{"compound": "Sr2Ca2Au", "space_group": "C2/m", "system": "neutral missing calcium atom (v_Ca) (site 2 of 2), 30-atom cell, from the pure elements", "method": "r2SCAN+SOC", "remark": "doubtful: it includes the strain energy of another functional's geometry", "energy of formation [eV]": 0.95}
{"compound": "ZrTa2Nb3", "space_group": "P4/mmm", "system": "(110)-oriented surface, 9.3 Å film", "method": "hybrid DFT (HSE06)", "remark": "doubtful: it includes the strain energy of another functional's geometry", "specific surface energy [J/m^2]": 2.13}
{"compound": "ordered YHf1.5Ti0.5Rh3", "space_group": "I4mm", "method": "DFT (PBEsol)", "volume [Å^3/atom]": 17.4}
{"compound": "BaZnGa2Al", "space_group": "I-4m2", "system": "neutral missing barium atom (v_Ba), 25-atom cell, from the pure elements", "method": "DFT (PBEsol)", "energy of formation [eV]": 3.43}
{"compound": "CuGaSn", "space_group": "R-3m", "method": "TASK", "electronic density of states near the Fermi level (within about 0.2 eV) [states/eV per atom]": 0.320}
{"compound": "Sr2CaI6", "space_group": "C2/m", "system": "sheet, 1 layer", "method": "rVV10", "ionization potential [eV]": 6.83}
{"compound": "Pb6S2SeTe3", "space_group": "C2/m", "method": "DFT (r2SCAN)", "volume [Å^3/atom]": 31.0}
{"compound": "VHf2NbC4", "space_group": "C2/m", "system": "(010)-oriented surface, 7.9 Å film", "method": "hybrid DFT (HSE06)", "remark": "doubtful: it includes the strain energy of another functional's geometry", "specific surface energy [J/m^2]": 3.30}
{"compound": "W5As4", "space_group": "I4/m", "system": "(110)-oriented surface, 6.8 Å film", "method": "optPBE-vdW", "E_vac − EF [eV]": 4.29}
{"compound": "SrCaGe", "space_group": "F-43m", "method": "DFT (PBEsol)", "bulk modulus B0 [GPa]": 33}
{"compound": "cubic perovskite MgTlF3", "system": "neutral interstitial thallium (Tl_i), 40-atom cell", "method": "HLE16", "remark": "doubtful", "total magnetic moment per cell [μ_B]": 0.332, "largest local spin magnetic moment μ_spin [μ_B]": 0.069}
{"compound": "LiTl2TiCl6", "space_group": "P-3m1", "system": "(10-10)-oriented surface, 17.8 Å film", "method": "hybrid DFT (HSE06)", "ionization potential [eV]": 5.86}
{"compound": "MgCd2S3", "space_group": "Cmc21", "system": "(010)-oriented surface, 10.6 Å film", "method": "optPBE-vdW", "electron affinity [eV]": 4.29}
{"compound": "AgCu", "space_group": "P4/mmm", "method": "SevenNet-l3i5 (machine-learned potential)", "formation energy from the elements [eV atom⁻¹]": 0.03}
{"compound": "ZrNb2C2", "space_group": "Immm", "system": "(100) surface, 6.4 Å film", "method": "DFT (r2SCAN)", "E_vac − EF [eV]": 3.34}
{"compound": "MgMn2SnO6", "space_group": "R3", "system": "neutral missing manganese atom (v_Mn) (site 1 of 2), 40-atom cell, from the pure elements", "method": "hybrid DFT (HSE06)", "remark": "doubtful: it includes the strain energy of another functional's geometry", "energy of formation [eV]": 5.32}
{"compound": "Sr5Sn2", "system": "(001) film, about 8 Å thick, with In for the outermost Sn", "method": "DFT (PBEsol)", "electronic density of states near the Fermi level (within about 0.2 eV) [states/eV per atom]": 0.993}
{"compound": "Mg4In3", "space_group": "P63/m", "system": "Si substituting for In, 16.7% Si", "method": "DFT-LDA", "electronic density of states near the Fermi level (within about 0.4 eV) [states/eV per atom]": 0.429}
{"compound": "K2ZrF6", "space_group": "C2/c", "measured": "volume 14.49 Å³/atom (295 K, diffraction)", "method": "DFT (PBEsol)", "volume [Å^3/atom]": 14.4}
{"compound": "GdRuO4", "space_group": "P21/c", "system": "(001)-oriented surface, 10.8 Å film", "method": "DFT (r2SCAN)", "remark": "not the ground state; doubtful", "ionization potential [eV]": 4.94}
{"compound": "ordered AlAs0.375Sb0.625", "space_group": "Pm", "method": "hybrid DFT (HSE06)", "calculated maximum gap around the Fermi energy [eV]": 1.418, "calculated energy separation between the highest filled and lowest empty states [eV]": 1.418}
{"compound": "La3B2N4", "space_group": "Immm", "system": "(100)-oriented surface, 7.2 Å film", "method": "DFT (PBEsol)", "electronic density of states near the Fermi level (within about 0.2 eV) [states/eV per atom]": 0.353}
{"compound": "ordered TaSe0.75S1.25", "space_group": "Cm", "method": "HSEsol", "remark": "doubtful: it includes the strain energy of another functional's geometry", "mixing energy relative to TaSe2 and TaS2 in the R-3m structure [meV atom⁻¹]": -0.644}
{"compound": "Cu2CdSnS3Se", "space_group": "Cm", "system": "antimony atom occupying a tin lattice site (Sb_Sn), 1 in 4", "method": "OFR2", "calculated energy separation between the highest filled and lowest empty states [eV]": 0.000}